Cs2Au2SnS4 (Fddd): calculated and measured properties

Volume
- lab: 29.98 Å³/atom (diffraction)
- calculated, r²SCAN+rVV10: 29.56 Å³/atom
- calculated, HSEsol: 30.06 Å³/atom
- calculated, DFT-r2SCAN: 31.24 Å³/atom
- calculated, DFT-PBE: 33.29 Å³/atom